compound & symmetry & case & theory & remark & result & measured \\
\hline
Sr$_2$N$_2$Cl & C2/c & - & DFT-r2SCAN & - & electron effective mass for density of states calculations 2.1 m₀; conduction band effective density of states N$_c$ at 300 K 7.5e+19 cm^-3; E(next same-spin CB) − E(lowest CB) 0.06 eV; effective mass of holes 3.9 m₀; m$_{dh}$* 6.5 m₀; 300 K effective density of valence-band states N$_V$ 4.2e+20 cm^-3 & - \\
Mg2In3Ga4 & C2/c & - & DFT-r2SCAN & - & formation enthalpy 0.0 eV per atom & - \\
Ba$_2$LaHfO$_6$ & C2/m & - & DFT-r2SCAN & - & rigidity modulus 42.1 GPa; modulus of elasticity in tension 112 GPa; transverse contraction ratio 0.33; mass density 6.85 g/cm^3; incompressibility K 107 GPa; universal anisotropy index (5G_V/G$_R$ + K$_V$/K$_R$ − 6) 0.35 & - \\
SrY$_2$S$_4$ & Cmcm & - & r2SCAN+rVV10 & - & V/N 25 Å³/atom & - \\
C6H16Cl2N2O3 & P21 & - & r2SCAN+rVV10 shifted to the HSE06 gap & - & RI (long-wavelength limit) 1.56; electronic dielectric constant 2.44; RI at 589 nm 1.57; birefringence Δn at long wavelengths 0.050; birefringence (λ = 589 nm) 0.052; Abbe number 62 & - \\
CaMn$_2$SbO$_4$ & C2/c & - & DFT-HSE06 & - & calculated bandgap energy 0.0 eV & - \\
Ag$_3$NpCl$_7$ & Cm & - & r2SCAN+U & - & formation enthalpy -1.3 eV per atom & - \\
Hf$_3$Cu$_4$Sn$_4$ & I$\bar{4}$2m & - & DFT-r2SCAN & - & 5p orbital population per Sn atom (occupied states) 3.1; occupied Sn 5p band center relative to the Fermi level -2.73 eV & - \\
Ni$_5$InSi & P4/mmm & - & DFT-r2SCAN & - & V/N 12 Å³/atom & - \\
Sc$_2$MgNi$_2$ & Immm & - & DFT-r2SCAN & - & maximum ρλ over the transport axes 19.9 ×10⁻¹⁶ Ω m² & - \\
SrRh$_4$Ge$_6$ & I$\bar{4}$2m & - & DFT-r2SCAN & - & Bader volume averaged over Sr sites 16.9 Å3; Bader volume averaged over Rh sites 18.1 Å3; Bader volume averaged over Ge sites 17.9 Å3 & - \\
Ag$_6$OF$_4$ & Cc & - & DFT-r2SCAN & - & closest Ag–O contact distance 2.04 Å; closest Ag–F contact distance 2.09 Å & - \\
Th$_4$GeTe$_4$ & C2/m & - & r2SCAN+rVV10 & - & lightness (L*) 58; a* value -1; CIE 1976 b* coordinate -7; C* 7 & - \\
MoN & Pnma & - & DFT-r2SCAN & - & rigidity modulus 223 GPa; modulus of elasticity in tension 551 GPa; transverse contraction ratio 0.24; mass density 9.08 g/cm^3; incompressibility K 345 GPa; universal anisotropy index (5G_V/G$_R$ + K$_V$/K$_R$ − 6) 0.26 & MoN (P63mc): shear modulus 190 GPa (ultrasonic sound velocities); MoN (phase not stated): density 9180 kg/m³; MoN (δ, hexagonal): bulk modulus 345 GPa \\
FeAsP & P2$_1$/c & 57Fe Mössbauer spectrum & DFT-r2SCAN & - & Fe isomer shift relative to α-Fe 0.14 mm/s; Fe Mössbauer ΔE$_Q$ 1.96 mm/s; EFG tensor eigenvalue V$_{zz}$ for Fe 10.3 ×10²¹ V/m²; EFG asymmetry (Fe) 0.95 & - \\
LaAu$_3$Zn & Pnma & - & DFT-r2SCAN & - & Bader volume averaged over La sites 20.5 Å3; Bader volume averaged over Au sites 23.4 Å3; Bader volume averaged over Zn sites 14.0 Å3 & - \\
Tl$_3$Mn$_2$VF$_9$ & P$\bar{3}$m1 & - & r2SCAN+U shifted to the HSE06 gap & - & RI (long-wavelength limit) 1.79; electronic dielectric constant 3.21; RI at 589 nm 1.83; birefringence Δn at long wavelengths 0.001; birefringence (λ = 589 nm) 0.002; E$_{onset}$ (direct absorption, α = 1/μm) 3.57 eV & - \\
Na$_3$Bi$_2$MnSe$_6$ & P$\bar{1}$ & - & r2SCAN+rVV10 & - & absolute local spin moment on Mn including SOC 3.93 μ_B; spin contribution to the total magnetic moment with SOC 4.00 μB per formula unit & - \\
MgPdPt & P6$_3$/mmc & - & DFT-r2SCAN & - & ε$_2$ at 3 eV excluding the intraband (Drude) term 11; ε$_2$ at 5 eV excluding the intraband (Drude) term 5.7 & - \\
Ti$_4$AuC$_2$Sb & P$\bar{6}$m2 & - & DFT-r2SCAN & - & V/N 14 Å³/atom & - \\
CaCd$_2$NpO$_6$ & R3 & - & r2SCAN+U & - & EFG tensor eigenvalue V$_{zz}$ for Ca 0.64 ×10²¹ V/m²; EFG asymmetry (Ca) 0.00; size of the Ca NMR quadrupolar coupling C$_Q$ 0.636 MHz; frequency of the uppermost Ca NQR line 0.136 MHz & - \\
Ir$_2$ZnGa$_2$ & P4/mbm & - & DFT-r2SCAN & - & σ$_{abs}$/V for a small spherical nanoparticle in water at λ = 400–700 nm 17 μm²/μm³; σ$_{abs}$/V for a small spherical nanoparticle in water at λ = 700–1350 nm 6.8 μm²/μm³ & - \\
double perovskite Sr$_2$TmSbO$_6$ & - & - & DFT-HSE06 & 4f levels left out & calculated bandgap energy 5.7 eV & - \\
AgBS2 & I-42d & - & DFT-r2SCAN & - & elastic stiffness C11 151 GPa; elastic stiffness C12 80.4 GPa; elastic stiffness C13 82.0 GPa; elastic stiffness C33 109 GPa; elastic stiffness C44 20.3 GPa; elastic stiffness C66 43.8 GPa & - \\
Sr$_3$ZnNb$_2$O$_9$ & P$\bar{3}$m1 & - & r2SCAN shifted to the HSE06 gap & - & E$_{onset}$ (direct absorption, α = 1/μm) 4.67 eV; calculated absorption onset energy minus bandgap 0.32 eV; E$_{onset}$ (direct absorption, α = 10/μm) 4.92 eV; direct optical absorption coefficient α at λ = 589 nm 0.00 per μm; theoretical maximum power conversion efficiency of a 0.5 μm thick solar cell from direct absorption 0.0 % & - \\
C$_{12}$H$_{16}$CoN$_6$O$_2$S$_2$ & P$\bar{1}$ & - & r2SCAN+rVV10 & - & size of the O NMR quadrupolar coupling C$_Q$ 8.74 MHz; frequency of the uppermost O NQR line 2.46 MHz; EFG tensor eigenvalue V$_{zz}$ for S 21.4 ×10²¹ V/m²; EFG asymmetry (S) 0.09; size of the S NMR quadrupolar coupling C$_Q$ 35.8 MHz; frequency of the uppermost S NQR line 17.9 MHz & - \\
TlCoScCl6 & C2 & - & r2SCAN+U+rVV10 & - & EFG tensor eigenvalue V$_{zz}$ for Tl -5.33 ×10²¹ V/m²; EFG asymmetry (Tl) 0.01; EFG tensor eigenvalue V$_{zz}$ for Co 8.11 ×10²¹ V/m²; EFG asymmetry (Co) 0.22; size of the Co NMR quadrupolar coupling C$_Q$ 82.4 MHz; frequency of the uppermost Co NQR line 17.6 MHz & - \\
MgFe2(PO4)2(OH)2·8H2O & P-1 & - & r2SCAN+U & - & splitting between the top valence band and the next same-spin band 0.01 eV & - \\
Cd$_3$PtO$_2$(BO$_3$)$_2$ & C2/m & - & DFT-r2SCAN & - & electron effective mass for density of states calculations 9.5 m₀; conduction band effective density of states N$_c$ at 300 K 7.3e+20 cm^-3; energy separation to the next conduction band 1.09 eV; effective mass of holes 3.1 m₀; m$_{dh}$* 4.5 m₀; 300 K effective density of valence-band states N$_V$ 2.4e+20 cm^-3 & - \\
Ni$_5$GaS & P4/mmm & - & DFT-r2SCAN & - & ε$_2$ at 3 eV excluding the intraband (Drude) term 8.0; ε$_2$ at 5 eV excluding the intraband (Drude) term 7.2 & - \\
NH$_4$FrF$_2$ & Pnma & - & DFT-r2SCAN & - & 2p orbital population per N atom (occupied states) 4.3; DOS-weighted average of E − E$_{VBM}$ over occupied N 2p states -5.32 eV; 1s orbital population per H atom (occupied states) 0.4; DOS-weighted average of E − E$_{VBM}$ over occupied H 1s states -5.64 eV; 2p orbital population per F atom (occupied states) 5.8; DOS-weighted average of E − E$_{VBM}$ over occupied F 2p states -0.50 eV & - \\
Pd$_3$Ge$_2$ & Cmcm & - & DFT-r2SCAN & - & plasma energy 5.31 eV; Fermi-surface rms average of v$_F$ 7.68 ×10⁵ m/s; product of electrical resistivity ρ and carrier mean free path λ 13.9 ×10⁻¹⁶ Ω m²; ħω_p,min 4.46 eV; largest principal value of ω$_p$ 6.70 eV; ρ$_{0λ}$ along the best axis 9.03 ×10⁻¹⁶ Ω m² & - \\